Calculated properties

crystal & symmetry & measured & method & volume [A^3/atom] \\
\hline
rubidium copper zirconium sulfide (Rb$_2$Cu$_2$ZrS$_4$) & C2/m, no. 12 & - & r2SCAN+rVV10 & 21.5 \\
L12-ordered Fe$_3$Pt & - & volume = 12.97 Å³/atom (diffraction) & GGA-PBEsol & 12.3 \\
SrAu2SnSe4 & I222 & - & r²SCAN & 28.8 \\
Hf2Ag5Au3 & Amm2 & - & PET-MAD-S 1.6 (machine-learned potential) & 18.2 \\
BaCl$_2$H & P2/m, no. 10 & - & GGA-PBEsol & 23.8 \\
Ga$_5$In$_3$S$_4$Se$_4$ & Pm, no. 6 & - & rVV10 & 26.0 \\
Mg$_2$NbPd$_3$ intermetallic & P4/mmm, no. 123 & - & PET-OMat-S (machine-learned potential) & 16.2 \\
LaYScAlO6 & R3 & - & SevenNet-l3i5+D3(BJ) (machine-learned potential) & 12.4 \\
francium antimonide (Fr$_2$Sb$_3$) & Fmmm, no. 69 & - & PET-MAD-S 1.6 (machine-learned potential) & 52.1 \\
ZrTaW4 & P63mc & - & GGA-PBEsol & 17.6 \\
indium tantalum niobium oxide (In$_2$TaNbO$_8$) & C2, no. 5 & - & r²SCAN & 12.2 \\
Sc$_2$Cu$_2$Zn$_3$ intermetallic & C2/m, no. 12 & - & r²SCAN & 15.7 \\
potassium lithium gallium arsenide (K$_2$LiGaAs$_2$) & Cmce, no. 64 & volume = 24.63 Å³/atom (diffraction) & r²SCAN & 24.7 \\
Li2UF8 & I4/mmm & - & GGA-PBEsol & 12.4 \\
WIr$_2$Al intermetallic & P4/mmm, no. 123 & - & GGA-PBEsol & 14.0 \\
CGa$_3$N$_2$PSi & Pm, no. 6 & - & PET-OMat-S (machine-learned potential) & 13.3 \\
Zr$_5$Ti$_3$Pd$_2$Au$_2$ intermetallic & Imm2, no. 44 & - & r²SCAN & 19.1 \\
YHBrI & P-3m1 & - & r2SCAN+rVV10 & 24.3 \\
Br$_3$Ca$_3$P & Pm$\bar{3}$m, no. 221 & - & r²SCAN & 28.9 \\
Ge$_2$MoSi$_2$V & Aem2, no. 39 & - & PET-OMat-S (machine-learned potential) & 14.2 \\
Fe$_2$S$_2$SeTe & Pm, no. 6 & - & mBEEF & 16.2 \\
CuS & F-43m & CuS (P63/mmc): volume = 16.97 Å³/atom (diffraction) & GGA-PBEsol & 16.9 \\
barium calcium selenide (Ba$_3$CaSe$_4$) & Cmmm, no. 65 & - & PET-MAD-S 1.6 (machine-learned potential) & 33.9 \\
V6Ni3Pt & Amm2 & - & PET-OMat-S (machine-learned potential) & 12.7 \\